First-principles data

We ran HSE03 on FeCoPd6 (space group P4/mmm) (-0.75% biaxial strain in the (001) plane) and found that its calculated E_g is 0.00 eV.

When V3Mn2ReCo3Pt3 (space group P-1) (+1.5% equibiaxial strain in (100), other strain components zero) is calculated with PBEsol+DMFT, the largest paramagnetic-state d-shell local moment at long times is 2.122 Bohr magnetons and the max. instantaneous d moment is 2.795 Bohr magnetons.

We ran r2SCAN on La4SnSbTe2 (space group P2/m) (lattice fixed to that of La4SnAsTe2) and found that its DOS near E_F (about ±0.2 eV) is 0.314 states/eV per atom, its G_H is 32.54 GPa, its aggregate Young's modulus Y (VRH) is 83.34 GPa, its polycrystalline Poisson's ratio ν (Hill average) is 0.281, its longitudinal wave velocity of the polycrystalline aggregate is 4.062 km s⁻¹ and its polycrystalline transverse sound velocity is 2.243 km s⁻¹.

When Ag4NpO5 (space group I4/m) is calculated with PBEsol+U, the DOS near E_F (about ±0.2 eV) is 0.108 states/eV per atom.

We ran LDA on Y2CoPd3 (space group R-3m) and found that its net magnetic moment μ is 0.15 μ_B/atom.

When TiSn3S4Se4 (space group Pm) (uniaxial strain ε = -3% along [010]) is calculated with r2SCAN+rVV10, the volume is 23.8 Å³ per atom.

We ran HSE12s on Au2ZnGa3 (space group Pn-3m) (remark: doubtful) and found that its DOS near E_F (about ±0.4 eV) is 0.310 states/eV per atom.

When Te3As4 (space group R-3m) (-2.4% (0001) biaxial strain) is calculated with r2SCAN+D4 (remark: doubtful: the k-mesh, or the interpolation on it, may be too coarse), the DOS near E_F (about ±0.2 eV) is 0.134 states/eV per atom.

When CsMnI3 (space group Pm-3m) is calculated with PET-OMat-S (machine-learned potential), the volume is 40.3 Å³ per atom. As measured, CsMnI3 (P63/mmc) has a volume of 40.42 Å³/atom (diffraction).

We ran PBEsol on Sr2LuFeO6 (space group Fm-3m) and found that its min. optical phonon freq. at Γ (imag. as negative) is -122.2 cm^-1.

When LaCuS2 (space group P6_3/mmc) is calculated with r2SCAN, the median optical transition energy is 5.859 eV.

When In2Ga2P3As (space group Pm) is calculated with r2SCAN, the unit-cell parameter a is 7.008 Å, the lattice parameter b is 4.049 Å, the c-axis length is 7.050 Å, the calculated density is 4.723 g/cm3, the mean nearest-neighbour (NN) spacing is 2.435 Å and the interaxial angle β in the conventional cell is 109.3 degrees.

When ZrAgAl (space group Imma) is calculated with PET-MAD-S 1.6 (machine-learned potential), the B_0 is 110 GPa.

When Zr6SiP2 (space group P-62m) is calculated with r2SCAN, the B_0 is 140 GPa.

When ZnO (-2.4% (10-10) biaxial strain) is calculated with SCAN+rVV10, the electron band mass is 0.18 m_e. In the lab, unstrained ZnO (P63mc) shows an electron mass of 0.27 m_e (mean value).

We ran r2SCAN on Ca3CuN2O (space group P4/mmm) and found that its calculated E_g is 0.00 eV.

We ran PBEsol+SOC on Ta5Fe (space group P4/mmm) and found that its DOS near E_F (about ±0.2 eV) is 0.878 states/eV per atom, its largest on-site spin moment is 0.919 Bohr magnetons and its maximum absolute site-resolved orbital moment m_orb is 0.048 Bohr magnetons.

We ran TASK on PbMgSeTe (space group P4mm) and found that its calculated E_g is 0.97 eV.

When Bi2Ge2O7 (space group Fd-3m) (uniaxial strain ε = -1.2% along [001]) is calculated with r2SCAN, the hole effective mass (harmonic mean over directions) is 2.437 m_e, the strain energy per atom is 1.425 meV atom⁻¹ and the uniaxial normal stress (compression negative) is -2.887 GPa.

We ran PBEsol on NaLi5S6 (space group R32) and found that its volume is 17.4 Å³ per atom.

We ran WC on PdNi2 (space group P-3m1) (+1.5% biaxial strain in the (0001) plane) and found that its DOS near E_F (about ±0.2 eV) is 1.641 states/eV per atom, its Fermi-surface average of v_F is 2.554 10⁵ m/s, its near-E_F spin polarization is -77.26 % and its largest on-site spin moment is 0.774 Bohr magnetons.

When Mg2Ni (space group Fm-3m) is calculated with r2SCAN, the DOS near E_F (about ±0.2 eV) is 0.373 states/eV per atom, the Fermi-surface average of v_F is 7.922 10⁵ m/s and the ΔE (vs. P6222 phase) is 254.4 meV atom⁻¹.

We ran PBEsol on chalcopyrite MgGeAs2 (-1.2% (100) biaxial strain) and found that its volume is 24.4 Å³ per atom.

When Cs2PbZn2S4 (space group C2/m) is calculated with WC, the calculated direct band gap is 1.788 eV.

We ran WC on RbKCuP (space group P2_1/m) (remark: doubtful: it includes the strain energy of another functional's geometry) and found that its formation energy per atom is -0.31 eV/atom.

When InSb (space group R3m) (on the lattice of BiSb) is calculated with PBEsol, the mean nearest-neighbour (NN) spacing is 3.185 Å and the average In-site bond length (3 nearest neighbors) is 3.185 Å.

We ran PBEsol+DMFT on C10H8Br2F2Sb2Pd (space group P-1) and found that its largest paramagnetic-state d-shell local moment at long times is 0.337 Bohr magnetons, its max. instantaneous d moment is 0.972 Bohr magnetons and its quasiparticle mass renormalization is 1.280.

When AlB6N7 (space group R3) is calculated with PBEsol (remark: doubtful), the hole effective mass (harmonic mean over directions) is 2.016 m_e.

When BaScAgSe3 (space group P2_1/m) (-0.8% (001) biaxial strain) is calculated with HSE06, the calculated E_g is 1.47 eV.

When YTe (space group P6_3/mmc) (lattice fixed to that of ScTe) is calculated with mTASK (remark: doubtful), the DOS near E_F (about ±0.2 eV) is 0.322 states/eV per atom.

When C6HF5O (space group Cc) (-3% [100] uniaxial strain, lateral dimensions fixed) is calculated with r2SCAN+D3(BJ), the electron band mass is 0.64 m_e.

We ran HSE06 on Cd2TaN3 (space group C2/m) (uniaxial strain ε = +0.8% along [100]) and found that its unit-cell parameter a is 5.667 Å, its lattice parameter b is 9.732 Å, its c-axis length is 5.807 Å, its calculated density is 9.878 g/cm3, its mean nearest-neighbour (NN) spacing is 2.174 Å and its smallest first-neighbour distance of nitrogen is 2.071 Å.